B2 AuMg in Pm-3m (+1.2% uniaxial strain along [001]) was studied in PBEsol, where its electronic density of states near the Fermi level (within about 0.2 eV) equals 0.290 states/eV per atom and its avg. Fermi velocity vF equals 13.36 10⁵ m/s.
Within LDA, NbP in I41md is found to have a density ρ of 6.697 g/cc, a mean distance to the closest neighbouring atom of 2.508 angstrom, an a-axis lattice constant of 3.305 angstrom, a lattice constant c of 11.25 angstrom and a mean distance between the niobium site and the 6 closest atoms of 2.512 angstrom. When it is measured, the density is 6.5 g/cm³ (tetragonal, 298 K) and a = 3.335, c = 11.379 Å (non-centrosymmetric tetragonal, 300 K, powder XRD).